Simulation summary

Compound & Symmetry & Case & Theory & Computed minimum direct band gap [eV] & experimental value \\
\hline
NaAuC₂N₂ & R3̄ & - & HSE06@PBE & 2.059 & - \\
In2BSbAs2 & Imm2 & -2.25% biaxial strain in the (001) plane, other dimensions held & HSE06@PBE & 1.019 & - \\
GeSi4 & R-3m & +5.4% shear strain between [11-20] and [1-100] & SCAN & 1.296 & - \\
LiF & Fm3̄m & biaxial ε_∥ = +1%, (001) plane & HSE06@PBE & 10.91 & unstrained LiF (NaCl structure, Fm-3m): band gap = 13.6 eV \\
GaAlAs₂ & P3m1 & - & HSE06@PBE & 1.614 & - \\
WMoSe₄ & P6̄m2 & biaxial ε_∥ = -2.4%, (0001) plane & rev-vdW-DF2 & 1.542 & unstrained WMoSe4 (alloy, P63/mmc): smallest direct gap = 1.56 eV (optical absorption at room temperature) \\
B4 MgS & - & - & GW (G₀W₀@PBE) & 5.106 & - \\
InAl₃As₄ & P4̄3m & [001] axis strained uniaxially by +2.25% & RPBE & 1.102 & - \\
GeSiO₄ & P2₁/c & biaxial ε_∥ = +2.4%, (010) plane & DFT-PBE & 2.271 & - \\
Cd4ZnHgTe6 & Pm & - & HSE06@PBE & 1.136 & - \\
MoSSe & - & sheet & DFT-HSE06 & 2.257 & - \\
WMoS4 & - & sheet, +3% uniaxial strain in its plane, at right angles to a shortest lattice vector & HSE06@PBE & 2.223 & - \\